Computed values

| formula | space group | case | method | remark | result | experiment |
|---|---|---|---|---|---|---|
| TlNiO3 | R3c | - | DFT (LDA) | doubtful: it includes the strain energy of another functional's geometry | formation energy per atom -0.88 eV atom⁻¹ | - |
| Sc₂Se₃ | Pnma, No. 62 | +2% biaxial strain parallel to (100), zero out-of-plane strain | DFT-r2SCAN | - | hole effective mass (harmonic mean over directions) 0.485 m0; strain energy Es 8.280 meV per atom; mean in-plane stress (negative in compression) 3.114 GPa | - |
| WC-type NbN | - | - | PET-OMat-S (machine-learned potential) | - | Hill-averaged shear modulus GH 210.3 GPa; VRH-averaged elastic modulus E 516.3 GPa; c11 573.2 GPa; c12 181.2 GPa; c13 149.1 GPa; c33 747.0 GPa | NbN (hexagonal epsilon-NbN, P63/mmc): shear modulus 200.5 GPa (ceramic, 300 K, ultrasonic interferometry); NbN (ε, hexagonal, P63/mmc): Young's modulus 480 GPa |
| trigonal Te | P3221 | - | DFT (LDA) | - | volume per atom 30.9 A^3/atom | volume 33.99 Å³/atom (diffraction) |